Task: estimate the DFT-PBE result for the (010) surface of CoNiB (Ima2) (7.5 Å film).
Answer: magnetic moment per atom 0.28 Bohr magnetons per atom

Q: What does DFT-r2SCAN give for the (0001) alpha-quartz germania surface (5.6 Å thick film)?
A: The ionization potential (IP) is 8.26 eV.

Task: estimate the PET-OMAD-S (machine-learned potential) result for YScInN3 (Imm2).
Answer: Hill shear modulus 99.39 GPa, modulus of elasticity (Hill average) 249.7 GPa, Poisson's ratio νH in the Hill approximation 0.256, vL (polycrystal) 6.914 km/s, vt (polycrystal) 3.960 km/s and elastic Debye temperature θD 561.5 K

Q: What does r2SCAN+D3(BJ) give for the point defect Mo(i)^× in Mo3WS8 (Imm2) (24-atom host supercell) (remark: doubtful: the cells may differ in a second way, such as a distortion that only some of them made, so their differences needn't come from the stated change)?
A: The calculated largest energy gap near the Fermi level is 0.383 eV and the calculated HOMO-LUMO gap is 0.000 eV.

Q: What does HSE06+D3(BJ)-ATM give for SrCa2F6 (I4/mmm)?
A: The calculated largest energy gap near the Fermi level is 9.158 eV and the calculated HOMO-LUMO gap is 9.158 eV.

Q: What does rVV10 give for Zr substituting for Sc in ScTaMo4 (F-43m) (1 in 4) (remark: doubtful: it includes the strain energy of another functional's geometry)?
A: The substitution energy is -0.29 eV.

Task: estimate the DFT-PBEsol result for the (010) ZrPtSi2 surface (Pmn21) (11.5 Å thick film).
Answer: E_vac − EF 3.67 eV

Q: What does DFT (LDA) give for the (11-20) wurtzite zinc selenide surface (P63mc) (8.1 Å thick film)?
A: The electron affinity χ is 3.67 eV.
Experimentally, ZnSe (F-43m) has an electron affinity of 4.09 eV (300 K).

Q: What does DFT-PBEsol give for the (010) surface of CuAl3 (C2/m) (8.4 Å film) (remark: doubtful: the k-mesh, or the interpolation on it, may be too coarse)?
A: The near-Fermi-level density of states (DOS, window half-width ≈ 0.2 eV) is 0.347 states/eV per atom.

Q: What does DFT (LDA) give for the (110) chalcopyrite cadmium germanium arsenide surface (16.8 Å thick film)?
A: The E_surf is 0.69 J m-2.

Q: What does LDA (VWN) give for Ta substituting for Hf in HfTi3 (P4/mmm) (1 in 8)?
A: The near-Fermi-level density of states (DOS, window half-width ≈ 0.4 eV) is 1.714 states/eV per atom.

Task: estimate the DFT-PBE result for the (11-20) surface of ZnSiN2 (P3m1) (4.6 Å film).
Answer: electron affinity χ 4.45 eV

Task: estimate the DFT-PBE result for a film with its surfaces parallel to the (0001) planes of zirconium (thickness ≈ 13 Å, Nb substituted for the outermost Zr).
Answer: calculated band gap Eg 0.00 eV

Q: What does DFT-PBE give for the (010) Pt3Se4Te2 surface (C2/m) (7.7 Å thick film)?
A: The E_surf is 0.72 J m-2.

Q: What does PET-OMat-S (machine-learned potential) give for the (100) TaW surface (Cmmm) (4.8 Å thick film)?
A: The E_surf is 3.19 J m-2.

Task: estimate the DFT-PBEsol result for Lu2Co5RuB4 (Cmmm).
Answer: average bond length from Ru to its 4 closest atoms 2.152 angstrom

Q: What does LAK give for the (001) anatase-type tin dioxide surface (5.2 Å thick film) (remark: doubtful: it includes the strain energy of another functional's geometry)?
A: The E_surf is 1.73 J m-2.

Task: estimate the DFT-PBE result for AuCu2AsSe3S (Cm).
Answer: V/N 22.6 Å^3/atom

Q: What does DFT-PBE give for the point defect Al(Pb) in Rb2PbO3 (Cmc21) (substituted fraction x = 1/6)?
A: The total magnetization of the cell is 1 Bohr magnetons and the largest local magnetic moment (spin contribution) is 0.383 Bohr magnetons.

Q: What does DFT (LDA) give for SnGe4Se2Te3 (Cm) (remark: doubtful: the gap is so narrow that the bands may be inverted)?
A: The average electron effective mass is 0.11 mₑ.

Q: What does DFT-PBEsol give for Pb substituting for Cd in TiCd (P4/nmm) (12.5% Pb)?
A: The near-Fermi-level density of states (DOS, window half-width ≈ 0.4 eV) is 0.733 states/eV per atom.

Q: What does DFT (LDA) give for Mg2NiZnSn2 (R3m) (remark: doubtful: it includes the strain energy of another functional's geometry)?
A: The ΔEf is -0.17 eV atom⁻¹.

Task: estimate the DFT-PBE result for Co (Fm-3m).
Answer: V/N 10.9 Å^3/atom
Experimentally, Co (Fm-3m) has a volume of 11.13 Å³/atom (diffraction).

Task: estimate the HSE06@PBE result for the (110) LiSi2N3 surface (Cmc21) (9.1 Å thick film).
Answer: ionization potential (IP) 6.42 eV

Q: What does DFT (LDA) give for KNaSiAs2 (C2)?
A: The calculated band gap Eg is 0.76 eV.

Q: What does DFT-PBE give for the (100) GeSiO4 surface (P-421m) (8.7 Å thick film)?
A: The electron affinity χ is 5.52 eV.

Task: estimate the DFT-PBEsol result for LiGdAg2 (P4/mmm).
Answer: near-Fermi-level density of states (DOS, window half-width ≈ 0.4 eV) 1.041 states/eV per atom, spin polarization around the Fermi energy -40.52 % and largest local magnetic moment (spin contribution) 6.905 Bohr magnetons

Q: What does DFT-PBEsol give for the point defect v(Si)^× (site 2 of 2) in Si6Sn3GeC2 (P3) (supercell size: 36 atoms, reference: pure elements)?
A: The defect formation energy is 3.03 eV.

Task: estimate the DFT (LDA) result for the (010) Ge2STe surface (Cm) (6.0 Å thick film).
Answer: calculated Eg^dir 0.969 eV

Task: estimate the DFT-PBE result for Pd2Ni3 (Immm).
Answer: unit cell dimension a 2.671 angstrom, lattice parameter b 3.549 angstrom, unit-cell edge length c 13.54 angstrom, ρ 10.06 g/cm3, average nearest-neighbor distance ⟨dNN⟩ 2.501 angstrom and minimum nearest-neighbour distance 2.408 angstrom

Task: estimate the DFT-PBEsol result for the (010) delta-zinc chloride surface (15.6 Å thick film).
Answer: E_surf 0.27 J m-2

Q: What does DFT-r2SCAN give for the point defect Ti(Hf)^× (site 1 of 3) in Hf4Ti2SiGeO16 (P-4m2) (supercell size: 24 atoms, reference: pure elements)?
A: The defect formation energy is 3.20 eV.